RuCoAl₂ (R3̄m), Sn atom occupying an Al lattice site (next to 2 Co and 6 Ru), 6.25% Sn substitution; r²SCAN+rVV10; density of states within about 0.4 eV of the Fermi level: 0.436 states/eV per atom
(112̄0) ordered Cd₀.₅Zn₀.₅Se₀.₅Te₀.₅ surface (R3m), 4.3 Å slab; DFT-PBEsol; ionization potential: 5.56 eV
CoCuFe4O8 (F-43m); MACE-MPA-0 (machine-learned potential); transverse speed of sound in a polycrystal: 3.416 km/s; elastic Debye temperature: 509.4 K
dibarium nitride (Ba₂N) (R3̄m), (101̄1) surface, 6.7 Å slab; DFT-PBEsol; mean distance to the nearest neighbour: 2.561 Å; distance between the film's outermost nuclei: 4.482 Å; shortest distance between two atoms: 2.555 Å
bismuth telluride chloride (BiTeCl) (P6₃mc); DFT-HSE06; calculated smallest direct gap: 1.740 eV [expt.: band gap = 0.77 eV (an absorption edge that doping may raise slightly, at 5 K, by infrared transmission, on thin flakes)]
hcp Gd (P63/mmc), (0001) surface, 5.8 Å film; DFT-r2SCAN; magnetic moment: 8.38 μB/atom
(010) diaspore-type ScHO₂ surface, 4.9 Å slab; DFT-PBE; ionization potential: 5.28 eV
SnIn (C2/m); DFT-PBE (remark: doubtful: it includes the strain energy of another functional's geometry); formation energy: 0.04 eV/atom
fcc cobalt; DFT (LDA); density of states within about 0.4 eV of the Fermi level: 1.308 states/eV per atom; spin polarisation near the Fermi level: -38.50 %; shear modulus (Hill average): 125.5 GPa; Young's modulus (Hill average): 325.8 GPa; elastic constant C11: 366.5 GPa; elastic constant C12: 220.4 GPa [expt.: Young's modulus = 199.7 GPa (β (fcc), 298 K), C11 = 225 GPa (298 K), C12 = 160 GPa (298 K); Co (P63/mmc): shear modulus = 75 GPa]
AgCu (P4/nmm), (110) surface, 5.9 Å film; DFT (LDA) (remark: doubtful: the k-mesh, or the interpolation on it, may be too coarse); density of states within about 0.2 eV of the Fermi level: 0.411 states/eV per atom
(010) ordered NbAs₁.₅P₀.₅ surface (Cm), 6.7 Å slab; DFT-HSE06 (remark: doubtful); work function: 4.71 eV
(101) t-zirconium oxide surface, 5.9 Å slab; DFT-PBEsol; mean distance to the nearest neighbour: 2.086 Å; distance between the film's outermost nuclei: 4.491 Å; shortest distance between two atoms: 2.053 Å
(0001) Mg₂Pt₃O₈ surface (R3̄m), 4.8 Å slab; DFT-PBEsol; mean distance to the nearest neighbour: 1.942 Å; distance between the film's outermost nuclei: 2.966 Å; shortest distance between two atoms: 1.900 Å
Y₅Sc₃In₄N₁₂ (I4̄m2); DFT-PBE; electron effective mass: 0.25 m_e
cadmium(II) oxide (CdO) (F4̄3m), (110) surface, 14.2 Å slab; MACE-MPA-0 (machine-learned potential); surface energy: 0.71 J/m2 [expt.: CdO (Fm-3m): mean surface energy = 0.5 J/m² (rough surface enthalpy from heat of dissolution of powder, heat of solution calorimetry)]
(010) Al₄As₃F₃ surface (Cm), 7.9 Å slab; HSE06@PBE; calculated band gap: 2.63 eV
Bi₂FeAlO₆ (R3); PBE+U; largest spin moment on one atom: 3.866 μB
HfTiVMoO₈ (P2); PBE+U; density of states within about 0.4 eV of the Fermi level: 0.262 states/eV per atom; spin polarisation near the Fermi level: 54.03 %; largest spin moment on one atom: 1.780 μB
Sc4Pd3PtSb4 (P-43m); DFT-r2SCAN; volume: 21.3 Å³/atom
(001) MnP-type tungsten phosphide surface (Pnma), 12.5 Å slab; DFT-r2SCAN; work function: 4.88 eV
SrMg₂N₂ (P3̄m1); DFT-PBE; volume: 14.7 Å³/atom
SiC₃ (P4̄m2); PET-OMat-S (machine-learned potential) (remark: doubtful: the cell and its end members may not have kept one structure); energy of mixing from C and Si in the Fd-3m structure: 418.1 meV/atom
ordered ZrSSe₀.₅Te₀.₅ (Pm), two-dimensional structure, layer count 3; r²SCAN+D3(BJ)-ATM; cleavage energy: 0.27 J/m2
FeSi-type RuSi (P213), (001) surface, 4.7 Å film; rSCAN (remark: doubtful: it includes the strain energy of another functional's geometry); surface energy: 2.13 J/m2